First-principles data

Task: estimate the the RPA on the bulk modulus (on r²SCAN's orbitals) result for YPtCu (Cmcm, No. 63).
Answer: B_0 (RPA) 112 GPa

Q: What does r2SCAN give for Ti5ON4 (Immm, No. 71)?
A: The formation energy from the elements is -2.08 eV/atom.

Task: estimate the derived from VASP (r²SCAN) and from the RPA on formation and cohesion (on r²SCAN's orbitals) result for V2RuB2 (Cmmm, No. 65).
Answer: absolute difference between the RPA and DFT formation energies 0.06 eV/atom

Q: What does r2SCAN give for Gd3InO6 (R-3)?
A: The average volume per atom is 15.1 Å³/atom.

Task: estimate the r2SCAN result for a BiSc6S4(131) slab (Cmcm, No. 63) (remark: perhaps lowered by a distortion).
Answer: γ_surf 0.82 J/m^2

Q: What does r2SCAN give for TiPt8 (I4/mmm, No. 139)?
A: The calculated density is 19.59 g/cm^3, the energy relative to competing phases is -38 meV atom⁻¹, the cohesive energy is 6.06 eV/atom and the DOS at the Fermi level is 0.97 per eV per atom.

Q: What does derived from G0W0@HSE06 give for InSbS3 (P2_1/m, No. 11)?
A: The ΔE_g (G₀W₀ − HSE06) is 0.15 eV.

Task: estimate the r2SCAN result for the (111) surface of Ta5B6 (Cmmm).
Answer: γ_surf 3.04 J/m^2

Task: estimate the AMSET (on r²SCAN's bands) result for MgGa2GeN4 (I-42m, No. 121).
Answer: μ_n in the cell 1198.5 cm²/(V s) and hole mobility in the cell 72.3 cm²/(V s)

Q: What does r2SCAN give for SrIrF6 (R-3, No. 148) (remark: the magnetic order is undecided)?
A: The maximum atomic magnetic moment μ_max is 0.52 μB, the spontaneous magnetization is 0.09 T and the energy change from FM to the most stable non-FM ordering is 0.0 meV per magnetic atom.

Q: What does r2SCAN give for Fe6Ga2N (P4/mmm, No. 123)?
A: The formation energy from the elements is -0.11 eV/atom.

Q: What does HSE06 give for Y2BC2 (I4/mmm)?
A: The HSE06 bulk modulus is 121 GPa, the G_HSE06 is 42 GPa and the Young's modulus E from the HSE06 hybrid functional is 113 GPa.

Q: What does r²SCAN+rVV10 give for Cd2TeSe (P-4m2, No. 115)?
A: The computed energy band gap is 0.92 eV.

Task: estimate the r²SCAN0 result for ScGeTe4 (Cmc21).
Answer: formation energy from the elements -0.59 eV/atom

Q: What does r²SCAN+rVV10 give for AgInTe2 (I-42d)?
A: The formation energy from the elements is -0.33 eV/atom.
In the lab, it shows a formation enthalpy of -123 kJ/mol.

Q: What does r2SCAN give for a NbRh(101) slab (P4/mmm, No. 123)?
A: The γ_surf is 2.38 J/m^2.

Task: estimate the r²SCAN+rVV10 result for KZrS2F (Pnma, No. 62).
Answer: shear modulus μ 15 GPa and Young's modulus E 42 GPa

Task: estimate the r2SCAN result for cesium difluorophosphate (CsPO2F2) (Pnma, No. 62).
Answer: shear modulus μ 7 GPa and Young's modulus E 18 GPa

Q: What does r2SCAN give for a monoclinic Cr3Te4(20-1) slab?
A: The γ_surf is 0.27 J/m^2.

Q: What does r2SCAN give for Ti4Zn3Al (Pmmm, No. 47)?
A: The average volume per atom is 15.6 Å³/atom.

Q: What does r²SCAN+DMFT at 600 K, paramagnetic give for LaNiO2(O2) (P-1, No. 2)?
A: The highest DMFT-calculated instantaneous local moment along the quantization axis is 1.34 μB, the maximum persistent local magnetic moment along one axis in the paramagnetic state (DMFT) is 1.00 μB and the E_g (DMFT, paramagnetic) is 1.91 eV.

Q: What does r2SCAN give for monoclinic yttrium niobate?
A: The shear modulus μ is 63 GPa and the Young's modulus E is 166 GPa.

Q: What does r2SCAN give for double perovskite Sr2ZnTeO6 (I4/m, No. 87)?
A: The calculated density is 6.15 g/cm^3, the energy relative to competing phases is 6 meV atom⁻¹ and the cohesive energy is 4.66 eV/atom.

Task: estimate the r2SCAN result for geikielite (MgTiO3) (R-3).
Answer: formation energy from the elements -3.26 eV/atom
Experiment gives it a formation enthalpy of -1570 kJ/mol (298 K, Kubaschewski's thermochemical tables).